Simulation summary

We ran DFT-PBEsol on TaMoRu2Ni2Si6 (Cm, monoclinic) and found that its V/N is 14.7 Å3/atom. We ran DFT-PBEsol on SiGeO4 (C2221, orthorhombic) and found that its V/N is 14.6 Å3/atom. We ran PET-MAD-S 1.6 (machine-learned potential) on Sc4Ru8Ga2AlIn (I4/mmm, tetragonal) and found that its V/N is 15.2 Å3/atom. When NbSnS2Se2 (C2/m, monoclinic) is calculated with SCAN+rVV10, the V/N is 23.7 Å3/atom. We ran PET-OMat-S (machine-learned potential) on TmPd2Sn (Fm-3m, cubic) and found that its V/N is 19.2 Å3/atom. When it is measured, the volume is 19.14 Å³/atom (diffraction). When Ca2Ni (Pnma, orthorhombic) is calculated with PET-OMat-S (machine-learned potential), the V/N is 28.6 Å3/atom. We ran PET-OMat-S (machine-learned potential) on In3Al3N5As (Cm, monoclinic) and found that its V/N is 14.9 Å3/atom. We ran hybrid DFT (HSE06) on Mg4Se3O (Pm-3m, cubic) and found that its V/N is 18.0 Å3/atom.